In the lab, TiBaO3 (Amm2) shows a = 3.99, b = 5.669, c = 5.682 Å (diffraction, on the paper's own axes). In the lab, unstrained TiBaO3 (phase not stated) shows a density of 6.02 g/cm³ (with 0.45 wt% Fe2O3). When orthorhombic perovskite TiBaO3 ((001)-plane biaxial strain: -1%) is calculated with DFT-PBE, the lattice parameter a is 3.942 Å, the lattice constant b is 5.749 Å, the length of lattice vector c is 5.890 Å, the crystal density is 5.801 g cm⁻³, the average nearest-neighbour interatomic distance is 2.067 Å and the shortest O–X distance (X in the first shell) is 1.850 Å. We ran PBE+D3(BJ) on BiSbTe3 (space group R3m) (pressure: 3 GPa) and found that its lattice parameter a is 4.248 Å, its length of lattice vector c is 29.26 Å, its crystal density is 7.772 g cm⁻³, its average nearest-neighbour interatomic distance is 3.026 Å, its shortest Bi–X distance (X in the first shell) is 3.034 Å and its maximum distance from Bi to its first-shell neighbors is 3.177 Å. We ran PBE+D3(BJ) on ordered W0.5Mo0.5Se1.5Te0.5 (space group P3m1) and found that its lattice parameter a is 3.327 Å, its length of lattice vector c is 13.00 Å, its crystal density is 8.588 g cm⁻³ and its average nearest-neighbour interatomic distance is 2.563 Å. When ordered Ge0.25Si0.75 (space group Fmm2) (-1.5% [001] uniaxial strain) is calculated with DFT-PBEsol, the lattice parameter a is 3.893 Å, the lattice constant b is 9.523 Å, the length of lattice vector c is 9.423 Å, the crystal density is 2.983 g cm⁻³, the average nearest-neighbour interatomic distance is 2.362 Å and the shortest Ge–X distance (X in the first shell) is 2.381 Å. When the scandium tantalum oxide ScTaO4 (space group Cmc2_1) (pressure: 5 GPa) is calculated with DFT-PBEsol, the lattice parameter a is 3.712 Å, the lattice constant b is 15.21 Å, the length of lattice vector c is 5.132 Å, the crystal density is 6.647 g cm⁻³ and the average nearest-neighbour interatomic distance is 1.941 Å. When the lead mercury selenide Pb3HgSe4 (space group R-3m) is calculated with DFT (r2SCAN), the lattice parameter a is 4.305 Å, the length of lattice vector c is 41.71 Å, the crystal density is 8.468 g cm⁻³ and the average nearest-neighbour interatomic distance is 3.015 Å. When the dysprosium yttrium cobalt germanide DyY2CoGe2 (space group Pnma) is calculated with DFT-PBE, the lattice parameter a is 11.53 Å, the lattice constant b is 4.124 Å and the length of lattice vector c is 11.19 Å. When the manganese zinc oxide MnZnO2 (space group P3m1) (ferromagnetic (0001) sheets with alternating magnetization) is calculated with DFT-PBEsol, the lattice parameter a is 3.294 Å, the length of lattice vector c is 5.312 Å, the crystal density is 5.066 g cm⁻³ and the average nearest-neighbour interatomic distance is 1.997 Å.